DFT results

Within r²SCAN+rVV10, P8Cl (C2/m, no. 12) is found to have a mean atomic volume of 20.6 A^3/atom.
Within PBE, Ca2PdAu (Fm-3m, no. 225) is found to have a mean atomic volume of 23.2 A^3/atom.
NaLaAsH (P-6m2, no. 187) was studied in PBE, where its mean atomic volume equals 19.5 A^3/atom.
Within r2SCAN, LiAg2InF6 (Fm-3m) is found to have a mean atomic volume of 12.8 A^3/atom.
Within r2SCAN, Na2FeHfS4 (I-4) is found to have a mean atomic volume of 25.4 A^3/atom.
Within r2SCAN, Cs2CP2 (C2/m, no. 12) is found to have a mean atomic volume of 37.9 A^3/atom.
La2MgHfO6 (P21/c) was studied in PBE, where its mean atomic volume equals 13.4 A^3/atom.
CuMg2GaS4 (Pmn21, no. 31) was studied in r²SCAN+rVV10, where its mean atomic volume equals 20.4 A^3/atom.
Within r2SCAN, MgPtAl (F-43m, no. 216) is found to have a mean atomic volume of 18.5 A^3/atom.
Within r2SCAN, CsLi2W3O9 (P6/mmm, no. 191) is found to have a mean atomic volume of 12.8 A^3/atom.
Experimentally, Na2PtO2 (Immm) has a volume of 13.71 Å³/atom (diffraction). Within r²SCAN+rVV10, Na2PtO2 (Immm) is found to have a mean atomic volume of 13.3 A^3/atom.
Bi2MgFeO6 (R3, no. 146) was studied in r²SCAN+U, where its mean atomic volume equals 12.6 A^3/atom.
Measurements on KLiTe (P4/nmm) find a volume of 30.12 Å³/atom (diffraction). Within PBE, KLiTe (P4/nmm, no. 129) is found to have a mean atomic volume of 30.4 A^3/atom.
Within PBE, Ti2PS (P63/mmc, no. 194) is found to have a mean atomic volume of 15.3 A^3/atom.
MgF2·5H2O (C2/c, no. 15) was studied in r²SCAN+D3, where its mean atomic volume equals 8.7 A^3/atom.
Within r²SCAN+rVV10, Y3Mn4ZnGa (C2/m) is found to have a mean atomic volume of 19.5 A^3/atom.
Experiment gives TiCl3 (R-3) a volume of 24.04 Å³/atom (diffraction). Within PBE, TiCl3 (Pnma, no. 62) is found to have a mean atomic volume of 27.7 A^3/atom.
Within r2SCAN, Mn2FeB2 (P4/mbm, no. 127) is found to have a mean atomic volume of 8.9 A^3/atom.
Within r²SCAN+rVV10, BaSnP2S6 (P21, no. 4) is found to have a mean atomic volume of 24.5 A^3/atom.
In experiments on YbCl2 (Pbca), the volume is 25.61 Å³/atom (diffraction). YbCl2 (Pbca) was studied in r2SCAN, where its mean atomic volume equals 24.8 A^3/atom.
Within PBE0, KSbF6 (I4/m, no. 87) is found to have a mean atomic volume of 23.2 A^3/atom.
Within PBE, CsAg (Fm-3m) is found to have a mean atomic volume of 58.0 A^3/atom.
SnSeS (P3m1, no. 156) was studied in r2SCAN, where its mean atomic volume equals 26.1 A^3/atom.
KMoO3 (Pm-3m, no. 221) was studied in r²SCANh, where its mean atomic volume equals 11.9 A^3/atom.